{"compound": "orthorhombic barium titanate", "method": "r2SCAN", "atomic volume [Å3/atom]": 13.0, "experiment": "volume = 12.85 Å³/atom (diffraction)"}
{"compound": "alpha-zirconium monosilicide", "space_group": "Pnma, no. 62", "method": "r2SCAN", "E_f [eV per atom]": -0.98, "experiment": "formation enthalpy = -37 kcal/mol (FeB type, 298 K)"}
{"compound": "Pt2B", "space_group": "P63/mmc, no. 194", "method": "PET-OMat-S (machine-learned potential)", "E_f [eV per atom]": -0.19}
{"compound": "BaCaO4", "space_group": "Cmme", "system": "2 + 2 superlattice", "method": "MACE-MPA-0 (machine-learned potential)", "atomic volume [Å3/atom]": 15.3}
{"compound": "WNi2", "space_group": "Cmcm, no. 63", "method": "SevenNet-0 (machine-learned potential)", "E_f [eV per atom]": -0.14}
{"compound": "FeNiZn4CdAg", "space_group": "Pmm2, no. 25", "system": "superlattice with 2/2 periodicity", "method": "PET-OMat-S (machine-learned potential)", "incompressibility [GPa]": 98}
{"compound": "Ti2RuIr", "space_group": "Fm-3m, no. 225", "method": "optB86b-vdW", "remark": "doubtful: it includes the strain energy of another functional's geometry", "E_f [eV per atom]": -0.79}
{"compound": "Sr2Ag2Bi2Se3S3", "space_group": "Pm, no. 6", "system": "superlattice with 1/1 periodicity", "method": "WC", "theoretical energy gap [eV]": 0.80}
{"compound": "Fe2Co4ZnSi", "space_group": "P4/nmm, no. 129", "system": "superlattice with 2/2 periodicity", "method": "PBEsol", "incompressibility [GPa]": 223}
{"compound": "NbTiWCo", "space_group": "P4mm, no. 99", "method": "r2SCAN", "atomic volume [Å3/atom]": 15.1}
{"compound": "HfZrTi2Ge2", "space_group": "P21/m, no. 11", "system": "superlattice with 2/2 periodicity", "method": "r2SCAN", "E_f [eV per atom]": -0.78}
{"compound": "Rb2Al2AsP", "space_group": "P2/m, no. 10", "system": "superlattice with 1/1 periodicity", "method": "HSE06", "reciprocal of the direction-averaged inverse hole effective mass [m_e]": 0.451}
{"compound": "AlGaB2N3Sb", "space_group": "R3m, no. 160", "system": "superlattice with 2/2 periodicity", "method": "r²SCAN+rVV10", "theoretical energy gap [eV]": 0.00}
{"compound": "CuCrTe2", "space_group": "R-3m", "method": "MACE-MPA-0 (machine-learned potential)", "atomic volume [Å3/atom]": 27.5}
{"compound": "Ni2AlSiGe2", "space_group": "P1", "method": "SG4", "density of states within about 0.4 eV of the Fermi energy [states/eV per atom]": 0.253}
{"compound": "Nb2V2Pt", "space_group": "P2/c, no. 13", "system": "superlattice with 2/2 periodicity", "method": "r2SCAN", "ρ [g/cm^3]": 10.34, "average nearest-neighbor distance [Å]": 2.587, "a [Å]": 5.222, "lattice parameter b [Å]": 8.789, "c [Å]": 7.777, "lattice angle β of the conventional cell [°]": 119.7}
{"compound": "SrCaO2", "space_group": "R-3m, no. 166", "system": "superlattice with 2/2 periodicity", "method": "PBEsol", "electron band mass [m_e]": 0.53}
{"compound": "ZrTiNb4Cd2", "space_group": "Pmmm", "system": "2 + 2 superlattice", "method": "PBEsol", "E_f [eV per atom]": 0.09}
{"compound": "LaCoInGaBi", "space_group": "Pmm2, no. 25", "system": "superlattice with 2/2 periodicity", "method": "HSE06", "E_f [eV per atom]": -0.33}
{"compound": "ScInTe2", "space_group": "P-3m1, no. 164", "system": "superlattice with 1/1 periodicity", "method": "PET-OMat-S (machine-learned potential)", "Voigt–Reuss–Hill shear modulus [GPa]": 18.55, "E_Hill [GPa]": 46.52, "frequency of the highest optical mode at Γ in the computed cell [cm⁻¹]": 230.5, "ν_VRH": 0.254, "speed of sound (longitudinal, polycrystalline) [km s⁻¹]": 3.216, "transverse elastic wave velocity in the polycrystal [km s⁻¹]": 1.846}
{"compound": "CuInSeS", "space_group": "Pmm2, no. 25", "system": "superlattice with 3/3 periodicity", "method": "r2SCAN", "ρ [g/cm^3]": 5.261, "average nearest-neighbor distance [Å]": 2.387, "a [Å]": 4.020, "lattice parameter b [Å]": 12.10, "c [Å]": 5.632, "average distance between S and its 4 nearest neighbours [Å]": 2.412}
{"compound": "1T-TaS2", "space_group": "P-3m1", "method": "r2SCAN", "remark": "doubtful: it includes the strain energy of another functional's geometry", "E_f [eV per atom]": -1.20, "experiment": "TaS2 (phase not stated): formation enthalpy = -354 kJ/mol (298.15 K)"}
{"compound": "Zr8Co2IrPt", "space_group": "P422, no. 89", "system": "superlattice with 1/1 periodicity", "method": "optB88-vdW", "density of states within about 0.4 eV of the Fermi energy [states/eV per atom]": 1.233}
{"compound": "BaCaAg4", "space_group": "Pmmm, no. 47", "system": "superlattice with 1/1 periodicity", "method": "r2SCAN", "density of states within about 0.4 eV of the Fermi energy [states/eV per atom]": 0.388}